GGA-PBE gives a hexagonal-diamond germanium(10-11) slab (H-passivated thin film, t = 7.7 Å) an ionization potential of 4.38 eV. WC gives a zinc-blende gallium antimonide(110) slab (4.3 Å slab) an ionization potential of 4.82 eV. Measurements on it find an ionisation energy of 4.76 eV (single crystal, (110) face, photoelectric threshold). PBE0@PBE gives an orthorhombic Cd3SSeTe(100) slab (space group Imm2) (4.4 Å slab) an ionization potential of 6.28 eV. LDA gives the (11-20) surface of ZnSiN2 (space group R3m) (4.6 Å film) an ionization potential of 5.71 eV. HSE06 predicts that a chalcopyrite AGSe(110) slab (8.4 Å slab) has an ionization potential of 6.31 eV. GGA-PBEsol gives a rhombohedral LuScNi2Sb2(11-20) slab (space group R3m) (8.6 Å slab) an ionization potential of 3.78 eV. GGA-PBEsol gives a (001) slab of monoclinic rubidium fluorosulfite (RbSO2F) (space group P2_1/m) (13.6 Å slab) an ionization potential of 6.29 eV. GGA-PBE gives the (010) surface of Ga3PAs2 (space group Imm2) (18.0 Å film) an ionization potential of 4.96 eV. GGA-PBE gives a thin film exposing the (11-20) face of lanthanum lutetium oxide (LaLuO3) (~8 Å thick, indexed on the ordered crystal's axes, outermost La replaced by Y) an ionization potential of 4.43 eV. GGA-PBEsol gives a monoclinic SnGeTe2(010) slab (space group Cm) (8.6 Å slab) an ionization potential of 4.54 eV. PW91 predicts that the (001) surface of rutile SnO2 (space group P42/mnm) (8.0 Å film) has an ionization potential of 6.51 eV. Experiment gives SnO2 (P42/mnm) an ionisation energy of 7.9 eV. r2SCAN+D3(BJ) predicts that a two-dimensional (2D) nanosheet of monoclinic thorium tritelluride (ThTe3) (space group P2_1/m) (1L) has an ionization potential of 5.82 eV. HSE06 gives the (11-20) surface of GaAl2As2Sb (space group P3m1) (4.1 Å film) an ionization potential of 5.76 eV. PBE+D3(BJ) gives a two-dimensional (2D) nanosheet of trigonal Ga2TeSe (space group P-3m1) (1L) (remark: doubtful) an ionization potential of 5.08 eV. LAK gives the (11-20) surface of LaYO3 (space group P3m1) (7.6 Å film) an ionization potential of 4.43 eV. HSE06@PBE predicts that a cubic gallium(III) phosphide(110) slab (5.8 Å slab) has an ionization potential of 5.85 eV. As measured, the (110) surface of GaP (F-43m) has an ionisation energy of 5.95 eV ((110) face). vdW-DF-cx gives a two-dimensional (2D) nanosheet of monoclinic BiSbBr6 (space group C2) (1L) an ionization potential of 6.88 eV. GGA-PBEsol gives the (11-20) surface of MgScGaO4 (space group R3m) (8.2 Å film) (remark: doubtful: the cells may differ in a second way, such as a distortion that only some of them made, so their differences needn't come from the stated change) an ionization potential of 5.70 eV. GGA-PBEsol gives the (11-20) surface of HgCdSTe (space group P3m1) (6.5 Å film) an ionization potential of 5.49 eV. LAK gives a two-dimensional (2D) nanosheet of Bi4Sb2Te9 an ionization potential of 5.10 eV. LDA gives a two-dimensional (2D) nanosheet of Ge2SSe an ionization potential of 4.72 eV. r2SCAN+rVV10 predicts that a two-dimensional (2D) nanosheet of monoclinic BiSb3Se4Te2 (space group Pm) (N = 2 layers) has an ionization potential of 5.36 eV. WC gives a wurtzite aluminum arsenide(11-20) slab (space group P6_3mc) (16.0 Å slab) an ionization potential of 5.28 eV. When AlAs (F-43m) is measured, the ionisation energy is 6 eV. WC gives a rhombohedral Y2CoAgSb2(11-20) slab (space group R3m) (4.6 Å slab) an ionization potential of 3.25 eV.